First-principles data

Formula; Space group; Case; Theory; Remark; Result; measured
Ti4O5; I4/m; at 12 GPa; PBE; -; change in volume -5.110 %; -
germanium telluride; -; 2D form; PET-OMAD-S (machine-learned potential); -; mean in-plane Young's modulus of the sheet 37.15 N/m; -
MoSnTe4; P3m1; -; r2SCAN; -; density of states within about 0.2 eV of the Fermi level 0.543 states/eV per atom; -
rhombohedral Li9P2N; R-3m; +3% biaxial strain parallel to (10-10); HSE06@PBE; -; theoretical band gap 1.7 eV; -
trigonal magnesium tin nitride; P3m1; -; LDA; "doubtful; without LO-TO splitting"; highest zone-center phonon frequency 675 cm⁻¹; -
trigonal Cd2CaAs2; P-3m1; (0001)-plane biaxial strain: -1.5%, cell clamped out of plane; PBEsol+D3; -; theoretical band gap 0.5 eV; -
ThCr2Si2-type Co2BaAs2; I4/mmm; -; MS2; -; theoretical band gap 0.0 eV; band gap 0 eV (a metal, no gap)
calcite (calcium carbonate); -; +0.8% biaxial strain parallel to (0001); PBE; -; theoretical band gap 5.1 eV; -
Mg2CdZnO4; P3m1; -; LDA; -; theoretical smallest direct gap 0.842 eV; -
tetragonal Nb2TaB2; P4/mbm; +3% biaxial strain parallel to (001); r2SCAN; -; strain normal to the (001) plane -1.675 %; -
rhombohedral sodium yttrium fluoride; R-3m; +1.5% strain along [0001], no Poisson relaxation; HSE06; -; theoretical smallest direct gap 8.796 eV; -
monoclinic Ti3NbO8; Cm; -; PBEsol; -; mean distance from the Ti site to its first shell of neighbours 1.966 Å; -
cubic Co4VTa; F-43m; -3.6% strain along [001], no Poisson relaxation; PBEsol; -; "density of states within about 0.2 eV of the Fermi level 1.689 states/eV per atom; largest spin moment on one atom 0.000 μB; uniaxial stress, positive in tension -16.56 GPa"; -
cubic PbInLi2; Fm-3m; +1% biaxial strain parallel to (001); PBE; -; theoretical band gap 0.0 eV; -
hexagonal Zn12CuNi2La3; P-62m; -; PBE; -; "lattice constant a 9.451 Å; lattice constant c 4.185 Å"; -
BaNi2PbSi; I4mm; -; PBE; -; density of states within about 0.2 eV of the Fermi level 0.660 states/eV per atom; -
trigonal ordered MoTiS3.5Se0.5; P3m1; -; PBE; doubtful: it includes the strain energy of another functional's geometry; formation energy -1.0 eV per atom; -
InGa3SeS3; P3m1; -3% uniaxial strain along [0001]; PET-OMAD-S+D3(BJ) (machine-learned potential); -; "energy relative to the unstrained cell 3.739 meV/atom; uniaxial stress, positive in tension -1.926 GPa"; -
tetragonal VNbC2; P4/mmm; -; PBEsol; -; bulk modulus 316 GPa; -
rutile (titanium dioxide); -; +1.5% biaxial strain parallel to (001); GW (G₀W₀@PBE); -; theoretical smallest direct gap 3.233 eV; unstrained TiO2 (rutile, P42/mnm): smallest direct gap 3.2 eV
Sc2GeSiO7; Cm; -; revTPSS; -; theoretical smallest direct gap 4.738 eV; -
α-cristobalite silica; P41212; -; HSE06@PBE; -; theoretical smallest direct gap 7.407 eV; SiO2 (P42/mnm): optical gap 8.75 eV (single crystal, 290 K, optical absorption threshold)
monoclinic Al6Cu2NiMn3; P2/m; under 6 GPa pressure; PBE; -; "longest distance from Cu to its first shell of neighbours 2.794 Å; change in volume -4.177 %"; -
WTeMoO9; P3m1; -; CHGNet 0.3.0 (machine-learned potential); -; volume 14 Å³ per atom; -